DFT results

Task: estimate the MACE-MPA-0 (machine-learned potential) result for La2Sc in Cmcm, orthorhombic.
Answer: volume 33.0 Å³/atom

Task: estimate the DFT (LDA) result for Au2MgZn in P4/mmm, tetragonal.
Answer: volume 15.8 Å³/atom

Task: estimate the DFT-r2SCAN result for AlTlBi2 in I-42d, tetragonal.
Answer: volume 36.4 Å³/atom

Q: What does optB86b-vdW give for Ni5GeAs in P4/mmm?
A: The volume is 12.1 Å³/atom.

Q: What does DFT-HSE06 give for Zr2RhZn in Fm-3m, cubic?
A: The volume is 18.1 Å³/atom.

Task: estimate the DFT-r2SCAN result for SnSiGe2 in P3m1, trigonal (at 1.5 GPa).
Answer: volume 24.4 Å³/atom

Q: What does DFT-PBEsol give for GaAl2N3 in I-4m2, tetragonal (uniaxial strain ε = -4.5% along [001])?
A: The volume is 10.6 Å³/atom.

Task: estimate the DFT-r2SCAN result for InGaB2N4 in I-42m, tetragonal (uniaxial strain ε = +1.6% along [001]).
Answer: volume 9.3 Å³/atom

Task: estimate the DFT-PBEsol result for Co2InGe2 in P-3m1, trigonal.
Answer: volume 14.9 Å³/atom

Q: What does DFT (LDA) give for Ba2SiGeSe6 in C2, monoclinic?
A: The volume is 27.1 Å³/atom.

Task: estimate the PET-OMat-S+D3(BJ) (machine-learned potential) result for BeZnSn2As4 in I-4, tetragonal.
Answer: volume 23.5 Å³/atom

Task: estimate the DFT (LDA) result for NaAlSe2 in C2/c (+0.8% biaxial strain in the (001) plane) (remark: doubtful: it relaxed to a cell whose proportions differ from the given one's by over 8%).
Answer: volume 23.4 Å³/atom

Q: What does DFT-r2SCAN give for Ba4S3Se in Pm-3m, cubic?
A: The volume is 34.1 Å³/atom.

Task: estimate the PET-OMat-S (machine-learned potential) result for BaSrTe2 in P4/mmm, tetragonal.
Answer: volume 41.5 Å³/atom

Task: estimate the optB86b-vdW result for Ca2PbSb2 in Immm, orthorhombic.
Answer: volume 29.9 Å³/atom

Q: What does r2SCAN-L give for BeO in P42/mnm (+0.5% uniaxial strain along [001])?
A: The volume is 7.2 Å³/atom.
In the lab, unstrained BeO (P42/mnm) shows a volume of 6.97 Å³/atom (diffraction).